First-principles data

87R-SiC [R3m], +0.8% biaxial strain in the (0001) plane | r2SCAN+D4 | volume per atom: 10.4 Å³/atom [experimental value: unstrained SiC (R3m): volume = 10.35 Å³/atom (diffraction)]
ordered LaIr2Ge0.5Si1.5 [P-4m2], -2.4% biaxial strain in the (001) plane | N12 | volume per atom: 16.9 Å³/atom
Ga2La [P6/mmm], -1% uniaxial strain along [1-100] | HISS | volume per atom: 23.7 Å³/atom [experimental value: unstrained Ga2La (P6/mmm): volume = 23.72 Å³/atom (293 K, diffraction)]
NaYO2 (sodium yttrium oxide) [R-3m] | DFT (PBEsol) | volume per atom: 13.7 Å³/atom [experimental value: NaYO2 (C2/c): volume = 13.62 Å³/atom (diffraction)]
C11b AlCr2 [I4/mmm], at 4 GPa | HSEsol | volume per atom: 11.7 Å³/atom
Al4Pt2Mo [R-3m] | DFT (PBEsol) | volume per atom: 15.5 Å³/atom
HgCd2SSe2 [Imm2] | BEEF-vdW | volume per atom: 29.6 Å³/atom
AlZn4Ca2Si3 [C222] | HSE06 hybrid DFT | volume per atom: 18.4 Å³/atom
Al6Zn6ScY2 [Fmmm] | r2SCAN+rVV10 | volume per atom: 17.6 Å³/atom
B2 AlPd, -0.5% uniaxial strain along [111] | EAM (force field) | volume per atom: 16.0 Å³/atom
Mo2Sb3 [R-3c] | MACE-MPA-0 (machine-learned potential) | volume per atom: 22.8 Å³/atom
CdHgZn3S5 [R3m] | MACE-MPA-0 (machine-learned potential) | volume per atom: 22.7 Å³/atom